Calculated properties

HSE06 predicts that TlBH4 [Cmcm] has a calculated bandgap of 4.22 eV.
r2SCAN+rVV10 gives Ba2HfWO7 [Ama2] a frequency of the lowest-lying optic mode at the zone centre of 50 1/cm, a max. Gamma-point phonon frequency (incl. LO/TO splitting) of 880 1/cm and a mean polar phonon frequency of 111 1/cm.
r²SCAN predicts that K3TlF4 [Fmm2] has a formation energy from the elements of -2.65 eV atom⁻¹.
r²SCAN predicts that MgCN2 [R-3m] has an electron band mass of 0.95 m₀.
rev-vdW-DF2 gives TaO2I [Cmcm] a volume of 19.2 A^3/atom.
r2SCAN+rVV10 gives chalcopyrite AgGaTe2 a volume of 30.1 A^3/atom. In experiments on AgGaTe2 (I-42d), the volume is 29.51 Å³/atom (diffraction).
r2SCAN+rVV10 gives KIO3 [Pc] a mass density of 4.15 g/cc, an E_compound − E_competing phases of -99 meV atom⁻¹ and a cohesion energy of 3.23 eV atom⁻¹. Measurements on KIO3 (P1) find a density of 3.89 g/cm³ (298 K).
r2SCAN+rVV10 gives NaHgBS3 [P-6c2] a formation energy from the elements of -0.66 eV atom⁻¹.